{"formula": "SrMnSb2", "sg": "P4/nmm", "observed": "SrMnSb2 (orthorhombic Pnma): ordered moment 3.8 μB (for Mn, neutron diffraction)", "xc": "HSEsol", "remark": "not the ground state", "density of states within about 0.2 eV of the Fermi level [states/eV per atom]": 0.312, "spin polarisation near the Fermi level [%]": -5.71, "largest spin moment on one atom [μB]": 4.381}
{"formula": "Co2CuSi2", "sg": "P4/mbm", "xc": "LDA", "density of states within about 0.4 eV of the Fermi level [states/eV per atom]": 0.341}